First-principles data

Calculations on AgNaTe [F4̄3m] with AM05 yield a ΔHf of -0.4 eV/atom.

With r2SCAN meta-GGA, we obtain for PdZr₂Sb₃ [P4̄m2] an atomic volume of 23 Å^3/atom.

Calculations on MgZnCd2Te4 [Cm] (+1.5% biaxial strain in the (010) plane) with DFT (PBEsol) (remark: doubtful) yield a static dielectric constant of 11.

Calculations on TeN2 [Fd-3m] with PET-OMAD-S (machine-learned potential) (remark: without LO-TO splitting) yield a highest phonon wavenumber at q = 0 (without LO–TO splitting) of 862 1/cm.

Experimentally, SiP (Cmc21) has a band gap of 1.71 eV. With HSEsol, we obtain for SiP [R3̄m] a calculated energy gap of 1.0 eV.

When unstrained NbScO4 (monoclinic wolframite-type, P2/c) is measured, the band gap is 4.8 eV (powder, UV-vis diffuse reflectance). Calculations on NbScO₄ [C2/m] ((001) in-plane biaxial strain of +2.4%) with DSH yield a calculated energy gap of 6.1 eV.

With AM05, we obtain for In4SbBi3 [P-43m] a lowest optical-branch frequency at the BZ center (negative for an imaginary mode) of 25.96 1/cm.

Calculations on InAu₂Y₃ [P4/mmm] with PET-OMat-S (machine-learned potential) yield a bulk modulus K of 71 GPa.

Calculations on HfZnN₂ [R3̄m] with DFT (PBEsol) yield a lowest optical-branch frequency at the BZ center (negative for an imaginary mode) of 56.26 1/cm, a relative permittivity εr (electronic contribution, averaged over directions) of 9.035, a static refractive index n(0) averaged over directions of 3.006 and a Δn (ne − no) of -0.301.

With rVV10, we obtain for NbZrSnSe6 [R3] an average DOS within approximately ±0.2 eV of the Fermi level of 0.347 states/eV per atom, a VRH shear modulus G of 17.82 GPa, an aggregate Young's modulus Y (VRH) of 45.20 GPa, an elastic tensor component C11 of 86.74 GPa, an elastic tensor component C12 of 28.40 GPa and an elastic tensor component C13 of 13.83 GPa.

With r2SCAN meta-GGA, we obtain for Ga₄N₃P [Cm] an average distance from the Ga site to the atoms in its nearest-neighbour shell of 2.012 Å.

With optPBE-vdW, we obtain for PbLi₂GeTe₂SSe [Cm] (remark: doubtful) an average electron effective mass of 0.66 mₑ.

Calculations on AuNbTiMn [P4mm] with AM05 yield an average DOS within approximately ±0.2 eV of the Fermi level of 0.821 states/eV per atom, a mean magnitude of the group velocity on the Fermi surface of 3.171 10⁵ m/s, a near-EF spin polarization of -31.33 % and a maximum atom-resolved spin moment of 2.966 μB.

Calculations on AgPtCd₂ [P4/mmm] (in the unit cell of Mg₂PtAg) with r2SCAN meta-GGA yield an avg. NN distance rNN of 2.790 Å and a Cd-site bond length averaged over the 13 nearest neighbours of 2.940 Å.

With r²SCAN+D3(BJ), we obtain for InS [R3̄m] (under +4.5% shear between [112̄0] and [0001]) a strain energy of 1.735 meV per atom and a tangential stress of 0.460 GPa.

With HSE06 hybrid DFT, we obtain for Zr₂HfO₆ [Cm] a calculated energy gap of 5.6 eV.

Calculations on PbAg₂O₂ [C2/c] ((010) in-plane biaxial strain of +1.2%) with r2SCAN meta-GGA yield a static dielectric constant of 12.

Calculations on In₂TeS₄ [C2/m] with HSE06+D3 yield a unit-cell parameter a of 12.60 Å, a unit cell dimension b of 3.884 Å, a cell parameter along the c axis of 9.554 Å, a mass per unit volume of 4.196 g/cc, an avg. NN distance rNN of 2.469 Å and a conventional-cell β of 124.7 deg.

Calculations on GaPOTeSe₂ [P1] with r2SCAN meta-GGA (remark: without LO-TO splitting) yield a highest phonon wavenumber at q = 0 (without LO–TO splitting) of 954 1/cm.

Experiment gives unstrained Ag2CO3 (P21/m) a volume of 12.57 Å³/atom (diffraction). Calculations on Ag₂CO₃ [P2₁/m] ((010) in-plane biaxial strain of -0.75%) with DFT (PBEsol) yield an atomic volume of 12 Å^3/atom.

As measured, Ru3Nb (phase not stated) has a band gap of 0 eV (a metal, no gap). Calculations on Ru₃Nb [Pmm2] with HISS yield a calculated energy gap of 0.0 eV.

In the lab, TeO2 (P41212) at ambient pressure shows a volume of 14.70 Å³/atom (diffraction). Calculations on TeO₂ [Fdd2] (under an applied pressure of 15 GPa) with HSE06 hybrid DFT yield an atomic volume of 13 Å^3/atom.

Calculations on AuO2F6 [P-1] (at 3 GPa) with r²SCAN+D3(BJ) yield a maximum atom-resolved spin moment of 0.334 μB.

Calculations on CaMgS2O8 [R-3] with DFT (PBEsol) yield a bulk modulus K of 66 GPa.